DFT results

crystal  space group  system  theory  remark  result  measured
CdZnO2  P3m1  -  SevenNet-l3i5 (machine-learned potential)  -  average volume per atom 14.7 Å³ per atom  -
KLaTi2O6  Amm2  -  PBEsol+U  doubtful  directional harmonic mean hole mass ⟨1/mh*⟩⁻¹ 1.237 m_0  -
Mo3W5N8  C2/m  uniaxial strain ε = -1.2% along [001]  MACE-MPA-0 (machine-learned potential)  -  strain energy Es 4.020 meV atom⁻¹; stress along the uniaxial loading direction (positive for tension) -10.84 GPa  -
Ba2AlTaO6  P4/mmm  -  PBE  doubtful: it includes the strain energy of another functional's geometry  ΔEf -2.90 eV atom⁻¹  -
antiperovskite Ca3NBi  Pm-3m  -  r2SCAN  -  average volume per atom 23.5 Å³ per atom  volume = 23.36 Å³/atom (diffraction)
Na2I3  R-3c  at 8 GPa  PBE  -  calculated band-gap energy 0.00 eV  -
GeSi2O6  C222  +2% biaxial strain in the (100) plane  PBEsol  -  unit cell dimension a 5.070 Å; lattice parameter b 9.266 Å; c 5.809 Å; density 2.736 g/cm³; average nearest-neighbor distance 1.646 Å; lattice strain Δd/d0 of the (100) planes -1.980 %  -
TaNb2P3  Immm  -  PET-MAD-S 1.6 (machine-learned potential)  -  lowest optical-branch frequency at the BZ center (negative for an imaginary mode) -125.9 cm⁻¹  -
Ga4Al3N3As4  R3m  -  PBE  -  electronic DOS in a window of about ±0.4 eV centered on the Fermi energy 0.116 states/eV per atom  -
BaSnO2Se  P4/mmm  constrained to the BaSnO2S lattice  PBE+D3(BJ)  -  total density of states (TDOS) at EF 0.125 states/eV per atom  -
Mo2Co  Fm-3m  -  PBEsol  not the ground state; doubtful  magnetization M 0.00 μB per atom  -
SrCaPI  P4/mmm  -  WC  -  electronic DOS in a window of about ±0.2 eV centered on the Fermi energy 0.124 states/eV per atom; modulus of rigidity (Hill average) 24.15 GPa; Young's modulus (Voigt–Reuss–Hill average) 60.46 GPa; elastic modulus C11 63.27 GPa; elastic modulus C12 35.46 GPa; elastic modulus C13 10.85 GPa  -
delta-WN  P-6m2  -  r2SCAN  -  electronic DOS in a window of about ±0.2 eV centered on the Fermi energy 0.500 states/eV per atom; average electron speed at the Fermi level 7.247 10⁵ m/s  -
Mg2ZnO3  I4/mmm  -  PBEsol  without LO-TO splitting  ω_max(Γ) 558 cm⁻¹  -
MnRuCo2Pt2Ni2  P4/mmm  (001) plane strained biaxially by -3.6%  SevenNet-0 (machine-learned potential)  -  strain energy Es 9.996 meV atom⁻¹; average in-plane normal stress (+ tensile, − compressive) -4.211 GPa  -
diamond cubic Si  Fd-3m  -  r2SCAN  -  average volume per atom 20.1 Å³ per atom  volume = 20.02 Å³/atom (298 K, diffraction)